Computed values

| compound | space group | case | functional | E_f [eV atom⁻¹] | experiment |
|---|---|---|---|---|---|
| PbTeSe3 | Pnma | - | r2SCAN+rVV10 | -0.20 | - |
| beta-BiFeO3 | Pnma | - | DFT (r2SCAN) | -1.46 | - |
| Ca8Pt6Al(PF6)F42 | R-3 | spin-paired calculation | r2SCAN0 | -2.93 | - |
| Gd3YO6 | Ia-3 | - | r2SCAN+rVV10 | -3.81 | - |
| PbTb5Te4 | I4/m | - | r2SCAN+rVV10 | -1.47 | - |
| T2-phase Ta5GeB2 | - | - | DFT (r2SCAN) | -0.66 | - |
| hexagonal lanthanum(III) oxide | P-3m1 | - | DFT (r2SCAN) | -3.68 | formation enthalpy = -3.71 eV/atom (298 K) |
| La2Ni2Te | P-6m2 | - | r2SCAN+rVV10 | -0.85 | - |
| Ca12Bi7AlGe12O48 | R-3 | - | r2SCANh | -2.26 | - |
| PrAsO | Imm2 | - | DFT (r2SCAN) | -2.40 | - |
| Ba3TiIrO7 | Cmcm | - | DFT (r2SCAN) | -2.69 | - |
| CaTa3NbO11 | P6322 | - | DFT (r2SCAN) | -3.17 | - |
| MgSiO3 (magnesium metasilicate) | Pbca | - | DFT (r2SCAN) | -3.07 | formation enthalpy = -1548.9 kJ/mol (enstatite, 298 K) |
| Ta2CTe2 | P3m1 | - | vdW-DF-cx | -0.51 | - |
| Hf3Os | Immm | - | DFT (r2SCAN) | -0.37 | - |
| ZrCoGa | P-62m | - | r2SCAN+rVV10 | -0.54 | - |
| CoNi7Si8 | Pm | - | DFT (r2SCAN) | -0.47 | - |
| CaRe2O8 | P-3m1 | - | r2SCAN+rVV10 | -2.16 | - |
| HeCu48Ge18 | P1 | spin-paired calculation | DFT (r2SCAN) | 0.08 | - |
| SnS (tin(II) sulfide) | P21/m | - | r2SCAN+rVV10 | -0.50 | SnS (Pnma): formation enthalpy = -100 kJ/mol |
| Bi8CdGe7Se20 | P3m1 | - | r2SCAN+rVV10 | -0.34 | - |
| Mg7In8ReF40 | P-1 | - | DFT (r2SCAN) | -3.05 | - |
| Bi2Se2S | Pnma | - | HSE06+D3 | -0.42 | - |
| Bi16Ti15MoO56 | P-1 | - | DFT (r2SCAN) | -2.35 | - |
| Ba4Zr3O10 | I4/mmm | - | r2SCAN+rVV10 | -3.58 | - |
| HfZr5BN5 | C2/m | spin-paired calculation | DFT (r2SCAN) | -1.76 | - |
| Zn2VO4 | Imma | - | hybrid DFT (HSE06) | -1.98 | - |
| LiTi3O6 | Cm | - | DFT (r2SCAN) | -3.16 | - |
| Ag7Cr8Hf8SnS32 | Fmm2 | - | DFT (r2SCAN) | -1.17 | - |
| B2 CaPd | - | - | r2SCAN+rVV10 | -0.64 | - |
| MoRh2 | Pnma | - | DFT (r2SCAN) | -0.26 | - |
| Li2Mg3Si2 | R-3m | - | r2SCAN+rVV10 | -0.20 | - |